First-principles data

| Crystal | Space group | System | Method | Remark | Result | measured |
|---|---|---|---|---|---|---|
| monoclinic Ta4W5 | C2/m, monoclinic | - | AM05 | - | electronic density of states near the Fermi level (within about 0.2 eV) 0.605 states/eV per atom | - |
| hexagonal Zr3Ti3Sn2Ge | P-62m, hexagonal | - | DFT-LDA | doubtful: it includes the strain energy of another functional's geometry | formation energy from the elements -0.6 eV per atom | - |
| YPd5Al2 | I4/mmm | at 15 GPa | PET-OMat-S (machine-learned potential) | - | atomic volume 15 Å3/atom | - |
| hexagonal CuCN | P6mm, hexagonal | -1.2% equibiaxial strain in (11-20) | r2SCAN meta-GGA | doubtful | effective mass of electrons 0.33 m₀ | - |
| tetragonal FePt4Co4 | I4/mmm, tetragonal | - | PET-OMat-S (machine-learned potential) | - | formation energy from the elements -0.1 eV per atom | - |
| tetragonal Ni3Co4Al | P4/mmm, tetragonal | - | DFT-LDA | - | total magnetic moment per atom 0.9 μB/atom | - |
| tetragonal Nd2CuO4 | I4/mmm, tetragonal | 1.5 GPa | r2SCAN-L | - | electronic density of states near the Fermi level (within about 0.2 eV) 1.230 states/eV per atom; spin polarisation of the electronic states near the Fermi level 93.41 %; highest spin moment of any atom 2.732 μ_B | Nd2CuO4 (I4/mmm) at ambient pressure: ordered moment 1.3 μB (for Nd, 0.4 K, neutron diffraction) |
| monoclinic Cd4GeSiO8 | P2/m, monoclinic | +2.4% equibiaxial strain in (010) | GLLB-SC | - | harmonic mean of the directional hole effective masses 1.839 m₀ | - |
| rhombohedral OsBi6O12 | R-3, rhombohedral | 12 GPa | DFT (PBEsol) | - | electronic density of states near the Fermi level (within about 0.4 eV) 0.297 states/eV per atom | - |
| trigonal BaBe2NiB2O6F2 | P-3, trigonal | - | DFT (PBEsol) | - | atomic volume 10 Å3/atom | - |
| orthorhombic Sc3Pt2Ga | Immm, orthorhombic | -1% equibiaxial strain in (010) | r2SCAN meta-GGA | - | atomic volume 19 Å3/atom | - |
| tetragonal Pb3HgTe4 | P4/mmm, tetragonal | - | PET-OMAD-S (machine-learned potential) | - | atomic volume 32 Å3/atom | - |